alpha-gallium telluride / PBE0 / volume: 33.3 Å³ per atom [observed: volume = 29.94 Å³/atom (diffraction)]
cubic perovskite thallium manganese chloride / BLYP / volume: 27.2 Å³ per atom
B2 LuIr / HSE06+D3 / lattice constant a: 3.292 Å [observed: a = 3.33 Å (CsCl type)]
mullite-type BiMn2O5 / vdW-DF-cx / volume: 11.4 Å³ per atom [observed: volume = 11.59 Å³/atom (diffraction)]